Simulation summary

With r2SCAN, of the electrons alone, at long wavelengths, we obtain for NdSm2Ta3O12 (P21/c) a birefringence Δn of 0.050 and a refractive index n of 2.157. Calculations on a Cs2MgHg2Te4(011) slab (Ibam) with r2SCAN (remark: perhaps lowered by a distortion) yield a surface energy of 0.14 J/m². With r2SCAN, we obtain for hexagonal KLaF4 (P-6) a mass density of 4.55 g cm⁻³ and a cohesive energy Ec of 5.40 eV per atom. With r2SCAN, we obtain for a Ba2PbCeO6(001) slab (P21/c) a surface energy of 0.91 J/m². Calculations on ZnAl2GeN4 (Pmn21) with r2SCAN yield a heat of formation of -0.98 eV per atom. Calculations on zinc-blende BePo (F-43m) with G0W0@r2SCAN yield a quasi-particle gap from single-shot GW of 2.64 eV. With r2SCAN, we obtain for NiCuH (P4/nmm) a heat of formation of -0.01 eV per atom. Calculations on a Sc2TaSn2N2(0001) slab (P-6m2) with r2SCAN yield a WF of 4.84 eV. With r2SCAN+U, we obtain for Be2NiAl2GeO8 (Pmc21) a magnetic moment of 0.00 μ_B/atom. Calculations on CaY4AgSiBi (Fmmm) with PBEsol yield a magnetic moment of 0.00 μ_B/atom. Calculations on Cs3NaMg4Te4Cl4 (P-43m) with r2SCAN+rVV10 yield a stabilisation energy of the self-trapped hole relative to the delocalised hole of 0.72 eV and a self-trapped hole level depth of 1.70 eV. Calculations on a Dy2Mg2NiCuBi4(01-18) slab (R3m) with RPBE (remark: relaxed again to a volume 13% larger than its try's) yield a H adsorption energy (RPBE) of -0.18 eV. Calculations on BeSe (P42/mnm) with r2SCAN+rVV10 yield a magnetic moment of 0.00 μ_B/atom. With r2SCAN+rVV10, we obtain for LuZnAsO (R-3m) a mass density of 8.29 g cm⁻³, an E_compound − E_competing phases of 12 meV per atom and a cohesive energy Ec of 5.01 eV per atom. With r2SCAN, we obtain for Sc2SiAs (I41/amd) a mass density of 4.11 g cm⁻³, an E_compound − E_competing phases of 44 meV per atom, a cohesive energy Ec of 5.09 eV per atom and an electronic DOS g(EF) of 0.44 per eV per atom. Calculations on TeO3 (Im-3) with r2SCAN yield a calculated band gap of 1.80 eV. In experiments on TeO3 (VF3-type rhombohedral (phase I, beta-TeO3), R-3c), the band gap is 3.25 eV (powder).